Simulation summary

At the PBE0@PBE level, a nanosheet of F6 Sn1 Zr1 (No. 13) (2 layers) shows a VBM depth below vacuum of 7.47 eV.

According to SevenNet-0 (machine-learned potential), As4 Be4 Ge3 P4 Si1 (No. 8) has a bulk elastic modulus of 68 GPa.

According to PBEsol, the (11-20) surface of Cd2ZnS3 (P3m1) (8.1 Å film) (remark: doubtful: it includes the strain energy of another functional's geometry) has a surface energy γ of 0.39 J/m².

According to HSE06@PBE, the (001) facet of lime (CaO) (14.5 Å film) has a VBM depth below vacuum of 5.34 eV.

At the PBEsol level, a neutral Te antisite on the Se site in a sheet of Sb1 Sc1 Se1 Te2 (35-atom cell) (remark: doubtful) shows an electron affinity (EA) of 3.92 eV.

According to AM05, the (11-20) surface of Al2AsBi (P3m1) (6.4 Å film) has a computed smallest direct gap of 0.600 eV.

According to PET-OMat-S+D3(BJ) (machine-learned potential), In1 S1 Sb1 Te2 (No. 160) (remark: doubtful: the cell is unstable against strain in DFT) has an elastic tensor component C44 of 9.00 GPa.

At the PBE level, the (110) surface of Li2AgCd (F-43m) (11.4 Å film) (remark: doubtful: it includes the strain energy of another functional's geometry) shows a surface energy γ of 0.71 J/m².

At the PBE level, the (11-20) surface of InGaAsSb (P3m1) (8.7 Å film) shows a computed energy gap of 0.97 eV.

At the HSEsol level, Mn replacing Cu (site 1 of 2) in kesterite Cu2ZnGeSe4 (25% Mn) (remark: doubtful: the moment doesn't fit the electron count, so bands are partly filled on this k-mesh) shows a computed width of the largest electronic gap close to EF of 0.294 eV, a computed E_LUMO − E_HOMO of 0.000 eV, a net μ_spin per cell of 4.332 μB and a maximum spin magnetic moment on a single atom of 4.065 μB. As measured, undoped Cu2ZnGeSe4 (I-4) has a band gap of 1.38 eV (powder, diffuse reflectance).

At the HSE06+D3(BJ) level, Zn substituting for In in InGa3Se4 (P3m1) (1 in 4) (remark: doubtful) shows a net μ_spin per cell of 0.500 μB and a maximum spin magnetic moment on a single atom of 0.041 μB.

At the PBEsol level, a neutral As interstitial in In3NAs2 (P3m1) (24-atom cell) shows a density of electronic states g(E) within roughly 0.4 eV on either side of the Fermi level of 0.224 states/eV per atom.

At the rev-vdW-DF2 level, a nanosheet of Cl2 Fe1 (No. 166) (1 layer) shows a formation enthalpy of -0.79 eV/atom.

According to LDA, L11 CuNi(11-20) surface (7.4 Å film) has a surface energy γ of 2.65 J/m².

At the r²SCAN level, ordered Cd0.5Hg0.5Te (No. 156) shows a volume of 35.5 Å3/atom.

At the PBE level, Fe2 Pd1 Pt1(110) surface (No. 47) (4.3 Å film) (remark: doubtful) shows a spin polarization near the Fermi level of -55.68 %.